Computed values

[DFT (PBE)] Ga3P2As (space group Imm2), +1.2% uniaxial strain along [001]: volume per atom = 22 Å3/atom
[DFT-LDA] Mg2ZnO3 (space group P-3m1), +0.8% uniaxial strain along [1-100]: volume per atom = 9 Å3/atom
[PET-OMat-S (machine-learned potential)] half-Heusler titanium cobalt antimonide, (111) in-plane biaxial strain of -1.2%: volume per atom = 17 Å3/atom
[SevenNet-0 (machine-learned potential)] LaLuTi2O6 (lanthanum lutetium titanium oxide) (space group I-42m, no. 121): volume per atom = 12 Å3/atom
[PET-OMat-S (machine-learned potential)] RuPtNi6 intermetallic (space group Pmm2, no. 25): volume per atom = 12 Å3/atom
[SevenNet-0 (machine-learned potential)] Ti2NF2I (space group Pmmm, no. 47): volume per atom = 16 Å3/atom
[DFT (PBE)] MnNiZnSn (space group P4mm): volume per atom = 15 Å3/atom
[CHGNet 0.3.0 (machine-learned potential)] RhCo intermetallic (space group R-3m, no. 166), uniaxial strain ε = +2% along [11-20]: volume per atom = 13 Å3/atom
[SevenNet-0+D3(BJ) (machine-learned potential)] Sr2HfSnO6 (strontium hafnium tin oxide) (space group P4/mmm, no. 123): volume per atom = 14 Å3/atom
[DFT-LDA] indium monoantimonide (space group P4/mmm, no. 123): volume per atom = 26 Å3/atom [observed: InSb (F-43m): volume 34.12 Å³/atom (diffraction)]
[DFT (PBEsol)] ZrSiC2 (space group Pm): volume per atom = 12 Å3/atom
[DFT (PBEsol)] trimanganese tellurate (space group R-3, no. 148), (11-20) in-plane biaxial strain of -0.75% (remark: not the ground state): volume per atom = 12 Å3/atom [observed: unstrained Mn3TeO6 (R-3): volume 12.11 Å³/atom (293 K, diffraction)]